Computed values

CsCl-type LiAg (Pm-3m); PET-OMAD-S (machine-learned potential); atomic volume: 15.0 Å³/atom [measured: volume 15.90 Å³/atom (diffraction)]
NiFe (C2/m, No. 12); PBE; atomic volume: 11.3 Å³/atom [measured: NiFe (P4/mmm): volume 11.49 Å³/atom (diffraction)]
MoP (P-6m2); SevenNet-l3i5 (machine-learned potential); atomic volume: 14.6 Å³/atom [measured: volume 14.35 Å³/atom (diffraction)]
HfZr2Ti2N5 (I4/mmm); PBE; atomic volume: 11.2 Å³/atom
sinoite (disilicon dinitride oxide); PBE; atomic volume: 12.2 Å³/atom [measured: volume 11.76 Å³/atom (diffraction)]
iridium diselenide (C2/m, No. 12); PBE; atomic volume: 19.9 Å³/atom [measured: IrSe2 (Pnma): volume 19.35 Å³/atom (diffraction)]
TaNbC2 (P-6m2, No. 187); PBE; atomic volume: 13.2 Å³/atom
InGa2N3 (Cmc21); SevenNet-l3i5+D3(BJ) (machine-learned potential); atomic volume: 12.8 Å³/atom